First-principles data

formula & space group & case & theory & remark & result & expt. \\
\hline
ThB$_{12}$ & Fm$\bar{3}$m, cubic & at 10 GPa & SevenNet-l3i5 (machine-learned potential) & - & lowest optical phonon at the zone centre (negative if imaginary) 162.1 cm⁻¹ & - \\
MoSi$_{2}$C$_{3}$ & P6$_{3}$mc, hexagonal & - & DFT-PBEsol & - & density of states within about 0.4 eV of the Fermi level 0.301 states/eV per atom & - \\
BiSc$_{2}$AlO$_{6}$ & R3, rhombohedral & - & DFT (r2SCAN) & - & volume 12 Å³/atom & - \\
VSSe & P$\bar{6}$m2, hexagonal & - & PBE+D3(BJ) & - & magnetic moment 0.2 μB/atom & - \\
Ca$_{2}$OF$_{2}$ & Cmmm, orthorhombic & at 3 GPa & DFT (r2SCAN) & - & longest distance from Ca to its first shell of neighbours 2.428 Å; change in volume -4.531 % & - \\
t-ZrO$_{2}$ & - & - & DFT-PBEsol & - & volume 11 Å³/atom & volume = 11.13 Å³/atom (diffraction) \\
rock-salt LiCl & - & - & MACE-MPA-0 (machine-learned potential) & - & bulk modulus 40 GPa & bulk modulus = 31.5 GPa (NaCl type, mean cation polyhedral modulus, equals crystal's by symmetry) \\
Hf$_{2}$SnGeO$_{8}$ & Cmmm, orthorhombic & - & rev-vdW-DF2 & - & hole mass (harmonic mean over directions) 1.783 m_e & - \\
cubic perovskite PbSnO$_{3}$ & Pm$\bar{3}$m, cubic & - & DFT-PBE & - & bulk modulus 148 GPa & - \\
AlVC$_{2}$ & P3m1, trigonal & +1% axial strain in the [0001] direction & PET-OMat-S (machine-learned potential) & - & volume 11 Å³/atom & - \\
Zn$_{4}$Te$_{3}$S & P$\bar{4}$3m, cubic & (001)-plane biaxial strain: -2.4%, cell clamped out of plane & Stillinger-Weber (force field) & - & energy relative to the unstrained cell 17.87 meV/atom; mean in-plane stress, positive in tension -5.034 GPa & - \\
HAuO$_{2}$ & Pnma, orthorhombic & at 10 GPa & PET-OMat-S (machine-learned potential) & - & volume 10 Å³/atom & - \\
ScZnTlC$_{2}$ & P$\bar{4}$m2, tetragonal & - & DFT (LDA) & doubtful & density of states within about 0.2 eV of the Fermi level 0.188 states/eV per atom & - \\
KRbY$_{2}$Cd$_{2}$As$_{4}$ & Cm, monoclinic & +1.5% (001) biaxial strain & PET-OMAD-S+D3(BJ) (machine-learned potential) & - & energy relative to the unstrained cell 2.866 meV/atom; mean in-plane stress, positive in tension 1.161 GPa & - \\
Co$_{10}$Pd$_{5}$Ni & Pm, monoclinic & uniaxially strained by +2% along [001], zero transverse strain & SevenNet-0 (machine-learned potential) & - & energy relative to the unstrained cell 4.043 meV/atom; uniaxial stress, positive in tension 5.043 GPa & - \\
wurtzite AlN & P63mc & - & PBE0 & - & calculated band gap 6.1 eV & band gap = 6.0 eV (wurtzite, 300 K) \\
L21 Co$_{2}$FeAl & - & - & revTPSS & - & mean Fermi velocity 6.889 10⁵ m/s; largest spin moment on one atom 2.760 μB & CoFe0.5Al0.5 (Pm-3m): ordered moment = 2.68 μB (film, 10 nm, for Fe, 300 K, XMCD sum rules) \\
Ni$_{4}$SiGe$_{3}$ & Cm, monoclinic & -2.4% axial strain in the [100] direction & DFT-PBEsol & - & calculated band gap 0.0 eV & - \\
L12 Pt$_{3}$Zn & Pm$\bar{3}$m, cubic & +3% axial strain in the [001] direction & DFT-PBE & - & calculated band gap 0.0 eV & - \\
PtAu & P$\bar{6}$m2, hexagonal & - & PET-MAD-S 1.6 (machine-learned potential) & - & shear modulus (Hill average) 32.88 GPa; Young's modulus (Hill average) 92.82 GPa; energy relative to the CuPt type structure 37.06 meV/atom; Poisson's ratio (Hill average) 0.412; longitudinal speed of sound in a polycrystal 3.331 km/s; transverse speed of sound in a polycrystal 1.291 km/s & - \\
Nb2O5 & P2/m & - & DFT-PBEsol & - & density 4.601 g/cm³; mean distance to the nearest neighbour 1.918 Å; lattice constant a 3.831 Å; lattice constant b 3.844 Å; lattice constant c 6.746 Å; β of the conventional cell 105.0 ° & density = 4.55 g/cm³ (H-Nb2O5), a = 21.08, b = 3.83, c = 19.33 Å (298 K, powder X-ray diffraction, on the paper's own axes) \\
Ti$_{4}$MoN$_{5}$ & C2/m, monoclinic & -3% (001) biaxial strain & DFT-PBEsol & - & density of states within about 0.2 eV of the Fermi level 0.360 states/eV per atom; energy relative to the unstrained cell 34.60 meV/atom; mean in-plane stress, positive in tension -20.44 GPa & - \\
Ga$_{5}$AlN$_{6}$ & R3, rhombohedral & -2.4% (0001) biaxial strain & r2SCAN+rVV10 & - & volume 11 Å³/atom & - \\
Ba2RuPbO6 & P4/mmm & +3.6% uniaxial strain along [100], other dimensions held & DFT-PBEsol & doubtful & energy relative to the unstrained cell 12.12 meV/atom & - \\
In$_{5}$AgTe$_{3}$ & P$\bar{6}$2m, hexagonal & - & DFT (r2SCAN) & - & calculated band gap 0.0 eV & - \\
Ba3P6N8O6 & P-3 & - & MACE-MPA-0 (machine-learned potential) & - & volume 13 Å³/atom & volume = 13.03 Å³/atom (297 K, diffraction) \\
ScAlN2 & P3m1 & -0.75% uniaxial strain along [0001] & SevenNet-l3i5+D3(BJ) (machine-learned potential) & - & volume 12 Å³/atom & - \\
PbTiN$_{2}$ & R$\bar{3}$m, rhombohedral & - & DFT (LDA) & - & volume 12 Å³/atom & - \\
MgZn$_{2}$Te$_{3}$ & P3m1, trigonal & at 2 GPa & HSE06@PBE & - & calculated smallest direct gap 2.234 eV & - \\
Ga$_{4}$AlN$_{5}$ & I$\bar{4}$m2, tetragonal & -0.75% (100) biaxial strain & DFT-PBEsol & - & volume 11 Å³/atom & - \\
PbPd$_{2}$O$_{3}$ & Cmmm, orthorhombic & - & DFT (r2SCAN) & - & density of states within about 0.2 eV of the Fermi level 0.535 states/eV per atom & - \\
MnFe6Pt2Pd & P4mm & - & PET-OMat-S (machine-learned potential) & - & volume 13 Å³/atom & - \\